Simulation summary

CsRb2PF6 (R3) by DFT (PBEsol) (remark: doubtful: two programs disagree under PBEsol) -> directional harmonic mean hole mass ⟨1/mh*⟩⁻¹ 6.097 m0
Ag2 Cd1 O4 Si1 (I-42m), in the unit cell of Ag2ZnSiO4 by r2SCAN meta-GGA -> avg. NN distance rNN 1.849 angstrom, mean distance between the cadmium site and the 4 closest atoms 2.088 angstrom
LaAlS2 (P21/m) by PET-MAD-S 1.6+D3(BJ) (machine-learned potential) -> GH 39.18 GPa, polycrystalline Young's modulus (Hill) 96.19 GPa, highest Γ-point phonon frequency of the simulation cell 405.9 1/cm, Poisson's ratio (Voigt–Reuss–Hill average) 0.227, polycrystalline longitudinal sound velocity 4.980 km/s, shear sound speed (polycrystalline) 2.958 km/s
Ca2 Zn3 (P-3m1) by HSE06 hybrid DFT -> DOS within ~0.2 eV of EF 0.470 states/eV per atom
Ge1 Si1 (Amm2), +4.5% [100]/[001] shear strain by revTPSS -> strain energy Es 9.234 meV per atom, shear component of the stress tensor 3.098 GPa
I3 In2 Na1 (Immm) by SCAN+rVV10 -> calculated E_gap 1.71 eV
Ga2 P1 Ti3 Zr3 (P-62m) by r2SCAN meta-GGA -> ρab (phonon-limited, 300 K) 80.66 μΩ·cm, c-axis ρe-ph at 300 K 19.32 μΩ·cm, electron-phonon coupling parameter 0.219, conduction-electron mean free path at 300 K 5.679 nm
Cr1 Ni2 Pd1 (P4/mmm) by DFT-LDA -> net magnetization 0.56 μ_B/atom
In1 S1 Sb2 (P-1) by DFT (PBEsol) -> GH 17.37 GPa, polycrystalline Young's modulus (Hill) 42.60 GPa, Poisson's ratio (Voigt–Reuss–Hill average) 0.226, polycrystalline longitudinal sound velocity 2.863 km/s, shear sound speed (polycrystalline) 1.703 km/s, Debye temperature ΘD from the average sound velocity 187.0 K
Bi1 Ca1 Na1 (F-43m) by DFT (PBEsol) -> bulk elastic modulus 26 GPa
cubic cesium cadmium chloride by r2SCAN meta-GGA -> cell length a 5.264 angstrom, volumetric mass density 4.003 g/cm³, avg. NN distance rNN 2.850 angstrom; vs experimental value: a = 5.2 Å (diffraction); CsCdCl3 (P63/mmc): density 3.96 g/cm³ (single crystal, measured density)
Cu1 La2 Ni1 Sb2 (P-6m2) by DFT (PBEsol) -> DOS within ~0.2 eV of EF 0.901 states/eV per atom, GH 38.04 GPa, polycrystalline Young's modulus (Hill) 99.37 GPa, elastic tensor component C11 150.7 GPa, elastic tensor component C12 85.87 GPa, elastic tensor component C13 55.43 GPa
Nb3 W5 (P4/mmm) by HSE06 hybrid DFT -> mean atomic volume 16.4 Å³/atom
H2 I1 Li1 (P21/m) by SevenNet-0+D3(BJ) (machine-learned potential) (remark: doubtful; without LO-TO splitting) -> highest-frequency Γ mode without LO–TO splitting 4319 1/cm
cobalt distannide (CoSn2) (I4/mcm) by DFT (PBEsol) -> intrinsic resistivity at 300 K 13.2 μΩ·cm
Bi2 S2 Se1 (Immm) by PET-OMAD-S (machine-learned potential) -> min. optical phonon freq. at Γ (imag. as negative) 17.41 1/cm
Al5 Co1 La1 (P4/mmm) by PET-OMat-S (machine-learned potential) -> min. optical phonon freq. at Γ (imag. as negative) 117.8 1/cm
CsRb2Na3Sb2 (R-3m) by r2SCAN meta-GGA -> formation energy per atom -0.51 eV per atom
hexagonal gallium(III) sulfide, (11-20) biaxial strain, ε = -1% by r2SCAN meta-GGA -> strain energy Es 1.344 meV per atom, average in-plane normal stress (+ tensile, − compressive) -0.989 GPa
HfZrO4 (Pmmn), 2 + 2 superlattice by r2SCAN meta-GGA -> mean separation ⟨d⟩ between hafnium and its 4 closest neighbors 2.063 angstrom
Al1 Ga3 Te4 (Pm-3m) by DFT (PBEsol) (remark: doubtful) -> enthalpy of mixing ΔH_mix from the Fm-3m end members GaTe and AlTe -5.927 meV per atom
Cd2Si2PSbAs2 (C2), +1% uniaxial strain along [010] by r2SCAN+D4+SOC -> mean atomic volume 24.5 Å³/atom
Sc2 Se1 Te2 (Cc) by PET-OMat-S (machine-learned potential) -> mean atomic volume 28.6 Å³/atom
rutile tin dioxide, -0.8% axial strain in the [110] direction by BEEF-vdW -> mean atomic volume 12.6 Å³/atom; vs experimental value: unstrained SnO2 (P42/mnm): volume 11.97 Å³/atom (diffraction)